First-principles data

eta carbide (Fe<sub>2</sub>C) | PET-OMat-S (machine-learned potential) | energy of formation 0.0 eV per atom [expt.: Fe2C (phase not stated): formation enthalpy 20.6 kJ/mol (298 K)]
Cr<sub>2</sub>Rh (space group Fd-3m) | AM05 | computed band gap 0.0 eV
CoPdMnNi (space group R-3m), 4/4 superlattice | SevenNet-l3i5 (machine-learned potential) | volume 12 Å³ per atom
GaNbO4 (space group P2/c) | DFT (r2SCAN) | volume 11 Å³ per atom [expt.: GaNbO4 (C2): volume 12.59 Å³/atom (diffraction)]
Hf<sub>3</sub>Zr<sub>3</sub>Ru<sub>4</sub>Ir<sub>2</sub> (space group P4/mmm), 1/1 superlattice | r2SCAN+rVV10 | computed band gap 0.0 eV
HfBiTe, atomically thin sheet, bilayer, one layer rotated by 180°, Te directly above Hf | DFT (r2SCAN) | work function 4.7 eV
Mg<sub>3</sub>ZnSe<sub>2</sub>S<sub>2</sub> (space group Cmm2), 1/1 superlattice | DFT-PBEsol | volume 23 Å³ per atom
SrRhNiBiSb (space group Pma2), 2/2 superlattice | mBEEF (remark: doubtful: it includes the strain energy of another functional's geometry) | energy of formation -0.6 eV per atom